First-principles data

Compound  Symmetry  Theory  Remark  Result  measured
bytízite (Cu3SbSe3)  -  HSE06  -  unit cell dimension a 8.051 Å; lattice constant b 10.638 Å; unit-cell edge length c 6.937 Å  a = 7.987, b = 10.614, c = 6.837 Å (diffraction, on the paper's own axes)
α-GeSe  Pnma  PBE  -  formation energy from the elements -0.23 eV/atom  formation enthalpy -50.3 kJ/mol (298.15 K, fluorine combustion calorimetry)
epsilon-FeSi  #198  r²SCAN+rVV10  without LO-TO splitting  ω_max(Γ) 463 1/cm  highest zone-centre phonon 436 cm⁻¹ (cubic B20, Raman scattering)
Ru3Sn7  #229  AM05  -  unit cell dimension a 9.327 Å  a = 9.353 Å (293 K, diffraction)
Hf5Sn3  P63/mcm  r²SCANh  -  unit cell dimension a 8.401 Å; unit-cell edge length c 5.696 Å  a = 8.36, c = 5.71 Å (D8_8)
Cu3SbSe4  #121  rev-vdW-DF2  -  unit cell dimension a 5.699 Å; unit-cell edge length c 11.341 Å  a = 5.654, c = 11.256 Å (298 K)
Heusler Ni2MnSn  -  optB88-vdW  -  mean atomic volume 13.8 Å³/atom  volume 13.91 Å³/atom (diffraction)
NaB15  #74  AM05  -  mean atomic volume 7.8 Å³/atom  volume 7.92 Å³/atom (diffraction)